In the lab, InP (F-43m) shows a volume of 25.03 Å³/atom (diffraction). r2SCAN predicts that zinc-blende InP has a volume of 26 Å3/atom. PBE predicts that hexagonal NiSe (space group P63/mmc) has a density of electronic states g(E) within roughly 0.2 eV on either side of the Fermi level of 0.630 states/eV per atom and a ⟨vF⟩ of 4.150 10⁵ m/s. PBE predicts that monoclinic Au1 Cu1 Hf4 (space group C2/m) has a volume of 20 Å3/atom. PBEsol predicts that GaB3N2P2 (space group Amm2) (at 4.5 GPa) has a volume of 10 Å3/atom. r2SCAN gives Ti2CGe MAX phase (space group P63/mmc) a volume of 13 Å3/atom. PBEsol gives K2NiF4-type Ba2RuO4 (-1% [100] uniaxial strain) a density of electronic states g(E) within roughly 0.2 eV on either side of the Fermi level of 0.554 states/eV per atom, a total energy per atom referenced to zero strain of 0.377 meV atom⁻¹ and an applied uniaxial stress (σ > 0 for tension) of -1.003 GPa. PBEsol predicts that cubic Al1 Cu1 In1 (space group F-43m) has a volume of 18 Å3/atom. r2SCAN gives tetragonal Ba3 Sn2 (space group P43212) (-1% [001] uniaxial strain) (remark: doubtful: the k-points may have missed a band edge, or a crossing of bands) a CBM effective mass of 1.21 m₀. As measured, TiO2 (anatase, I41/amd) has an electron mass of 1 m_e (smallest effective mass, slightly oxygen-deficient). GFN1-xTB (tight binding) predicts that TiO2-II (remark: doubtful) has a CBM effective mass of 4.18 m₀. Experimentally, Sn (Fd-3m) has a volume of 34.19 Å³/atom (diffraction). LDA gives diamond cubic Sn a volume of 33 Å3/atom. PBE gives tetragonal Cu1 O2 Pb1 (space group P4/mmm) a volume of 14 Å3/atom. rev-vdW-DF2 gives Cd2SSe (space group P4/nmm) a formation energy of -0.5 eV atom⁻¹. PBE gives cubic Fe1 Pd2 Pt1 (space group Fm-3m) (at p = 6 GPa) a density of electronic states g(E) within roughly 0.2 eV on either side of the Fermi level of 0.754 states/eV per atom, a ⟨vF⟩ of 3.103 10⁵ m/s, a spin polarisation of the electronic states near the Fermi level of -23.29 % and a largest local spin magnetic moment μ_spin of 3.320 μ_B. r2SCAN predicts that corundum-type Mg4Ta2O9 (space group P-3c1) ((11-20) plane strained biaxially by +2.4%, remaining dimensions unchanged) has an average nearest-neighbor distance of 1.982 angstrom, a shortest Ta–X distance (X in the first shell) of 1.910 angstrom and a longest Ta–X distance (X = first-shell neighbor) of 2.150 angstrom. PET-MAD-S 1.6 (machine-learned potential) predicts that BaZrIn6 (space group P4/mmm) (-1% uniaxial strain along [001]) has a total energy per atom referenced to zero strain of 0.565 meV atom⁻¹ and an applied uniaxial stress (σ > 0 for tension) of -0.673 GPa. Measurements on unstrained Hf1 O2 (phase not stated) find an electronic permittivity of 4 (refractive index squared) and a refractive index of 1.95 (infrared). PBEsol gives monoclinic Hf1 O2 (space group P21/c) (lattice parameters set to TiO2 values) a lowest q = 0 optical phonon frequency ν_opt (minus sign if imaginary) of 148.8 1/cm, an average ε∞ of 5.095 and an isotropically averaged refractive index n(λ → ∞) of 2.257.